We ran HSE06 on Sc5Co4Ge (space group P4/mmm) (on the lattice of Sc5Co4Sn) (remark: doubtful: it relaxed to a cell whose proportions differ from the given one's by over 8%) and found that its theoretical band gap is 0.0 eV.
We ran SOGGA11 on Ga8AsP3Sb4 (space group C2, No. 5) (remark: doubtful: it includes the strain energy of another functional's geometry) and found that its formation energy is -0.1 eV/atom.
We ran PET-OMat-S (machine-learned potential) on Pd2Ge3Si (space group Aem2, No. 39) and found that its shear modulus (Hill average) is 24.80 GPa, its Young's modulus (Hill average) is 69.11 GPa, its Poisson's ratio (Hill average) is 0.393, its longitudinal speed of sound in a polycrystal is 4.397 km/s, its transverse speed of sound in a polycrystal is 1.843 km/s and its elastic Debye temperature is 239.5 K.
When Ga3PAs2 (space group I-4m2, No. 119) is calculated with r2SCAN, the formation energy is -0.5 eV/atom.
When Ag2B2SSe3 (space group C2, No. 5) (C2 chemical order, 33% hetero-pairs) is calculated with HSE06, the volume is 18 Å³/atom.
We ran PBEsol on V2Mn4GeSi (space group P4/mmm, No. 123) and found that its elastic constant C33 is 446.0 GPa, its elastic constant C44 is 113.7 GPa, its Poisson's ratio (Hill average) is 0.294, its longitudinal speed of sound in a polycrystal is 7.320 km/s, its transverse speed of sound in a polycrystal is 3.953 km/s and its elastic Debye temperature is 585.0 K.
We ran PBEsol on Cd2OTe (space group I-42d, No. 122) ((100) biaxial strain, ε = +0.75%) and found that its volume is 24 Å³/atom.
When chromium silver mercury selenide (Cr4AgHgSe8) (space group F-43m, No. 216) is calculated with r2SCAN, the magnetic moment is 0.8 μB/atom.
When Pb3SnSeTe2S (space group Pmm2) (-0.8% biaxial strain in the (001) plane) is calculated with PBEsol, the volume is 29 Å³/atom.
When CaSnBi2O8 (space group Cmmm) is calculated with SevenNet-l3i5+D3(BJ) (machine-learned potential), the lowest optical phonon at the zone centre (negative if imaginary) is 53.75 cm⁻¹.
When the La-Pd-Ni-Bi compound La2PdNiBi2 (space group P-6m2, No. 187) is calculated with HSE06, the density of states within about 0.2 eV of the Fermi level is 0.383 states/eV per atom, the shear modulus (Hill average) is 29.59 GPa, the Young's modulus (Hill average) is 78.71 GPa, the elastic constant C11 is 135.3 GPa, the elastic constant C12 is 93.61 GPa and the elastic constant C13 is 42.99 GPa.
When gallium(II) sulfide (space group P63/mmc, No. 194) (starting from the NiAs-type structure) is calculated with PET-OMat-S (machine-learned potential), the volume is 19 Å³/atom.
When yttrium oxybromide (space group P4/nmm, No. 129) is calculated with r2SCAN, the theoretical smallest direct gap is 5.075 eV.
We ran HSE06 on the Mn-Ru-Ga compound MnRu3Ga4 (space group P4/mmm, No. 123) (remark: doubtful) and found that its lowest optical phonon at the zone centre (negative if imaginary) is -40.95 cm⁻¹.
We ran HSE06 on Ag3SO4F (space group P-43m, No. 215) ((001) biaxial strain, ε = -1.2%) and found that its electron effective mass is 0.45 m_e.
We ran rev-vdW-DF2 on Nb3TeS5 (space group P31m, No. 157) (remark: without LO-TO splitting) and found that its highest zone-center phonon is 378 cm-1.
We ran PBEsol on ScAg3 (space group P4/nmm) and found that its density of states within about 0.2 eV of the Fermi level is 0.810 states/eV per atom.
When sodium gold gallium fluoride (Na2AuGaF6) (space group C2/m, No. 12) ((100) biaxial strain, ε = +1%) is calculated with PBEsol, the theoretical smallest direct gap is 2.981 eV.
When Hf3ZrC2Te2 (space group P3m1) is calculated with LDA (VWN), the density of states within about 0.2 eV of the Fermi level is 0.234 states/eV per atom.
When the Co-Pt-Cu compound Co3PtCu (space group R3m, No. 160) (at a pressure of 10 GPa) is calculated with r2SCAN, the magnetic moment is 1.1 μB/atom.
We ran HISS on Nb2Mo5Co (space group Pmmm) and found that its theoretical band gap is 0.0 eV.
When the Pd-Ni-Au-In compound Pd4NiAuIn6 (space group I4/mmm, No. 139) is calculated with PBEsol, the volume is 17 Å³/atom.
When C8H18N2O4 (space group C2/m, No. 12) (at a pressure of 3 GPa) is calculated with HSE06+D3(BJ), the lowest optical phonon at the zone centre (negative if imaginary) is -119.4 cm⁻¹.
We ran PET-OMat-S (machine-learned potential) on the Sc-Ag-Hg-In compound Sc4AgHg2In (space group R-3m, No. 166) and found that its volume is 22 Å³/atom.
When tin indium oxide (SnInO4) (space group I-4m2, No. 119) is calculated with r2SCAN, the formation energy is -1.4 eV/atom.
We ran LDA on sodium nickel lead oxide (Na2NiPbO4) (space group P2/m, No. 10) and found that its magnetic moment is 0.3 μB/atom.
We ran r²SCAN+D3(BJ) on tetragonal CHN (at a pressure of 1 GPa) (remark: without LO-TO splitting) and found that its highest zone-center phonon is 3196 cm-1.
When tantalum molybdenum carbide (Ta4Mo2C3) (space group P3m1, No. 156) is calculated with TASK (remark: doubtful: the average over energy may be far from the value at the Fermi level itself, and can even change the other way), the density of states within about 0.2 eV of the Fermi level is 0.307 states/eV per atom.
When RbInI4O12 (space group C2, No. 5) is calculated with r2SCAN, the volume is 17 Å³/atom.
Experiment gives C10H9BrClNO2 (P21) at ambient pressure a volume of 10.69 Å³/atom (110 K, diffraction). When C10H9BrClNO2 (space group P21) (at 2 GPa) is calculated with HSE06+D3, the volume is 10 Å³/atom.
When C5H3At2N (space group Fmm2, No. 42) is calculated with rVV10, the volume is 16 Å³/atom.
When Pt4AuNi5 (space group P4/mmm) is calculated with PBEsol, the lowest optical phonon at the zone centre (negative if imaginary) is 46.87 cm⁻¹.